DFT results

| Crystal | Symmetry | Case | Functional | Remark | Theoretical bandgap [eV] | experiment |
|---|---|---|---|---|---|---|
| MoSnS4 | - | nanosheet, +3.2% biaxial strain in its plane | HSE12s | - | 0.3 | - |
| In5As3S3 | Pmm2 | +1.2% biaxial strain in the (010) plane | DFT-HSE06 | - | 1.1 | - |
| Pd10Au2SeS | I4/mmm | +2% uniaxial strain along [001] | mTASK | - | 0.0 | - |
| Ta4Zr4SiGe3 | Pm | - | DFT-r2SCAN | - | 0.0 | - |
| stannite copper cadmium tin selenide | I-42m | - | SOGGA | - | 0.0 | band gap = 0.96 eV |
| Sn2RbTlO3 | R-3m | on the lattice of CsRbSn2O3 | DD-PBE0 | - | 1.5 | - |
| SnTaZrTe6 | Cm | - | optB88-vdW | - | 0.0 | - |
| Pt12Rh2Ir | I4/m | - | AM05 | - | 0.0 | - |
| Sc4SiSe2S | Fmmm | - | DFT-HSE06 | - | 0.0 | - |
| InBa2AsP | P21/m | at 0.5 GPa | DFT-HSE06 | - | 0.0 | - |
| C26H12Br4GaS14 | P21/m | -1.6% biaxial strain in the (001) plane | HSE03 | - | 0.0 | - |
| Sr6FeCoC8 | P-1 | - | DFT-HSE06 | - | 0.0 | - |
| PbMgLa2O5 | Immm | on the lattice of BaMgLa2O5 | DD-r2SCANH | - | 3.1 | - |
| ZnHg2SeTe2 | P3m1 | at 6 GPa | r2SCANh | - | 0.3 | - |
| C6H12N2PdS4 | P-1 | -3% biaxial strain in the (100) plane | DSH | - | 4.8 | - |
| SnTi3 | Pm-3m | - | DFT-PBEsol | - | 0.0 | - |
| Mg2SbAs3 | Cmc21 | at 1.5 GPa | M08-HX | - | 3.1 | - |
| C24H18N6 | P-1 | at 1.5 GPa | HSE06+D3(BJ) | - | 0.5 | - |
| MnNbAs | P-62m | - | PBEsol+SOC | not the ground state | 0.0 | - |
| Al5IrTi2 | C2/m | - | DFT-PBEsol | - | 0.0 | - |
| Pt2Sn2TaSe10 | P-3m1 | +1.6% uniaxial strain along [1-100] | HSE06+D3(BJ) | - | 0.0 | - |
| Cu4CaSrO4 | I-4m2 | +2.25% shear strain between [100] and [001] | DFT-HSE06 | doubtful: the cells may differ in a second way, such as a distortion that only some of them made, so their differences needn't come from the stated change | 3.0 | - |
| alpha-SnSe | Pnma | -0.75% uniaxial strain along [001] | DFT-HSE06 | - | 1.1 | unstrained SnSe (Pnma): band gap = 0.9 eV (indirect) |
| ZnSn2PbTe4 | Pmm2 | at 1.5 GPa | DFT-HSE06 | - | 0.0 | - |